Computed values

According to AM05, layered Li2MnO3 [C2/m] has a directional harmonic mean hole mass ⟨1/m_h*⟩⁻¹ of 3.394 m_e and a largest local spin magnetic moment μ_spin of 2.462 μ_B. In experiments on it, the ordered moment is 2.345 μB (for Mn, 6 K, neutron powder diffraction).
According to r²SCAN, a sheet of MoSSe (remark: doubtful) has an E_vac − E_CBM of 4.59 eV.
According to GGA-PBEsol, AgNiAsCl [R3m] (at 10 GPa) has a unit cell dimension a of 3.091 Å, a cell parameter along the c axis of 22.54 Å, a ρ of 7.400 g/cc, a mean NN distance of 2.346 Å, a minimum first-shell distance around As of 2.280 Å and a maximum first-shell As–neighbour separation r_max of 2.419 Å.
At the SevenNet-l3i5 (machine-learned potential) level, cobalt blue (CoAl₂O₄) (remark: not the ground state) shows a volume per atom of 9.8 Å3/atom.
According to r²SCAN, TiCrC₂ [R3̄m] has a lowest ω_opt(Γ) (< 0 if imaginary) of 159.9 cm⁻¹.
According to RPBE+D3, Zn2STe [P3m1] has an electron effective mass of 0.13 m_e.
At the GGA-PBE level, B₆As₅N [P31m] shows a ρ of 5.078 g/cc, a mean NN distance of 1.866 Å, a unit cell dimension a of 5.643 Å, a cell parameter along the c axis of 5.376 Å and an average nearest-neighbor distance at the 4-coordinate As site of 2.092 Å.
According to PET-OMat-S (machine-learned potential), Si3Ge5 [Cm] (+1.5% biaxial strain in the (001) plane) has a volume per atom of 22.9 Å3/atom.
According to GGA-PBEsol, MgZnTe₂ [R3m] (-0.5% uniaxial strain along [11-20]) has a volume per atom of 30.5 Å3/atom.
At the r²SCAN level, AlSb [F-43m] (at 1.5 GPa) shows a unit cell dimension a of 6.119 Å, a ρ of 4.311 g/cc, a mean NN distance of 2.650 Å, a minimum first-shell distance around Sb of 2.650 Å, a maximum first-shell Sb–neighbour separation r_max of 2.650 Å and a volumetric change of -2.486 %. Experimentally, AlSb (sphalerite, F-43m) at ambient pressure has a = 6.136 Å (298 K) and a density of 4.218 g/cm³.
According to GGA-PBEsol, wurtzite CdS (+1.2% biaxial strain in the (11-20) plane) has a lowest ω_opt(Γ) (< 0 if imaginary) of 43.08 cm⁻¹.
At the GFN1-xTB (tight binding) level, GaN (+3% biaxial strain in the (11-20) plane) (remark: without LO-TO splitting) shows a maximum zone-center phonon frequency (no LO-TO splitting) of 424 cm⁻¹. Experiment gives unstrained GaN (P63mc) a highest zone-centre phonon of 692 cm⁻¹ (300 K, inelastic x-ray scattering).